Computed values

strontium titanate in Amm2 by DFT-PBE → average volume per atom 12.3 Å³ per atom; vs measured: SrTiO3 (Pm-3m): volume 11.91 Å³/atom (diffraction)
Ge2SiC in P-4m2, +2% biaxial strain in the (001) plane by DFT-PBEsol → a 3.636 Å, cell parameter along the c axis 5.088 Å, ρ 4.575 g/cm³, average nearest-neighbor distance 2.167 Å, distance from silicon to the closest atom in its first coordination shell 2.341 Å, longest Si–neighbour distance in the first coordination sphere 2.341 Å